First-principles data

## Ti6Mo2Cu3Ni in I4mm
EAM (force field) results
remark: doubtful: the cell and its end members may not have kept one structure
energy of mixing ΔE_mix (reference states: Ti3MoCu2 and Ti3MoNi2, both in space group P4/mmm): 0.396 meV atom⁻¹

## hexagonal ZrO in P-62m, #189
LDA results
D(E) averaged from about 0.2 eV below to about 0.2 eV above EF: 0.057 states/eV per atom

## Al6TeSe5 in C2/m, #12
HISS results
mean atomic volume: 20.7 A^3/atom

## Li2HgSe2 in I4/mmm, #139
PBEsol results
remark: without LO-TO splitting
highest Γ-point phonon frequency: 253 1/cm

## ZrMoSe3Te in P3m1, #156
rVV10 results
mean atomic volume: 24.6 A^3/atom

## Nb2Co3Cu in R-3m, #166
AM05 results
remark: doubtful: it includes the strain energy of another functional's geometry
E_form: -0.09 eV per atom

## YSi2 in P6/mmm, #191, strained +2.4% in shear between [0001] and [1-100]
HSE06 results
remark: without LO-TO splitting
highest Γ-point phonon frequency: 420 1/cm

## Zr2C in P-3m1, #164
r2SCAN results
lowest ω_opt(Γ) (< 0 if imaginary): 173.1 1/cm

## SnGeSSe in Pmmn
BEEF-vdW results
remark: doubtful: it relaxed to a cell whose proportions differ from the given one's by over 8%
E_form: -0.35 eV per atom

## MgIn2O4 in Cmcm, #63
PBEsol results
E_form: -1.84 eV per atom

## TiTa2C3 in Immm
SevenNet-0 (machine-learned potential) results
remark: without LO-TO splitting
highest Γ-point phonon frequency: 569 1/cm

## VMoSe3Te in P3m1, on the lattice of TaMoSe3Te
r²SCAN+D3(BJ) results
lowest ω_opt(Γ) (< 0 if imaginary): 22.42 1/cm

## ordered Ga0.75Al0.25As0.75Sb0.25 in Amm2, #38
HSE06 results
bulk modulus K: 67 GPa

## L12 ZrPt3 in Pm-3m, -1.5% biaxial strain in the (001) plane
LDA results
lowest ω_opt(Γ) (< 0 if imaginary): 118.8 1/cm

## ScNiC2 in P4/nmm
r2SCAN results
300 K lattice-scattering resistivity in the basal plane: 32.84 μΩ·cm
phonon-limited electrical resistivity ρc at 300 K: 31.43 μΩ·cm
λ: 0.493
electron MFP at 300 K: 4.935 nm

## Sn3GeSi2 in P-1
PET-MAD-S 1.6 (machine-learned potential) results
mean atomic volume: 27.4 A^3/atom

## TiMnCoSn in F-43m, +1.5% biaxial strain in the (001) plane
PET-OMat-S (machine-learned potential) results
lowest ω_opt(Γ) (< 0 if imaginary): 204.4 1/cm

## powellite (CaMoO4), (110) biaxial strain, ε = +3%
HSE06 results
computed lowest direct bandgap: 4.811 eV
experimental value: unstrained CaMoO4 (tetragonal scheelite, I41/a): band gap 3.79 eV (powder, UV-vis diffuse reflectance)

## KSr2Nb3O10 in P4/mmm, #123
PBEsol results
lowest ω_opt(Γ) (< 0 if imaginary): -78.39 1/cm
average ε∞: 4.536
isotropically averaged refractive index n(λ → ∞): 2.130
signed birefringence (nε − nω): -0.218

## ordered CdSnAs0.5Sb1.5 in C2, #5
GAM results
mean atomic volume: 36.4 A^3/atom

## Sr2CdAu in Amm2
PBEsol results
lowest ω_opt(Γ) (< 0 if imaginary): 58.83 1/cm
λ: 0.255
electron MFP at 300 K: 10.25 nm

## MgSiO3 post-perovskite in Cmcm, +2% uniaxial strain along [010]
r²SCAN+D4 results
strain energy: 4.148 meV atom⁻¹
σ_uniaxial (tensile > 0): 8.201 GPa

## WZ InP, (11-20) biaxial strain, ε = -1.6%
GFN1-xTB (tight binding) results
mean atomic volume: 26.3 A^3/atom
experimental value: unstrained InP (F-43m): volume 25.03 Å³/atom (diffraction)

## Rb2BiIO6 in Fm-3m, #225
evGW0@r²SCAN results
computed lowest direct bandgap: 3.433 eV

## Nb2VZn in P4/mmm, #123
r2SCAN results
computed electronic band gap: 0.00 eV

## Ge5C3 in I-42m, #121
HSE06 results
computed lowest direct bandgap: 0.963 eV

## ordered Ti0.5Zr0.5TaGe in I4mm, #107
PBEsol results
D(E) averaged from about 0.2 eV below to about 0.2 eV above EF: 0.512 states/eV per atom
shear modulus (VRH average): 56.30 GPa
VRH Young's modulus: 151.1 GPa
stiffness matrix element C11: 201.1 GPa
stiffness matrix element C12: 183.6 GPa
stiffness matrix element C13: 86.34 GPa

## ZnGe in Cm
HSE06 results
computed electronic band gap: 0.00 eV

## SrAlGaB2O7 in R3, +3% biaxial strain in the (0001) plane
r2SCAN results
strain energy: 14.69 meV atom⁻¹
half-trace of the in-plane stress tensor (compression negative): 5.491 GPa

## BaSrGe in F-43m, #216
vdW-DF2 results
E_form: -0.56 eV per atom

## ordered ZnSe0.8Te0.2 in I-4m2, #119, (100) biaxial strain, ε = +1%
HSE06 results
remark: without LO-TO splitting
highest Γ-point phonon frequency: 233 1/cm

## Co2IrSi3 in P4/mmm
r²SCAN-L results
D(E) averaged from about 0.2 eV below to about 0.2 eV above EF: 0.684 states/eV per atom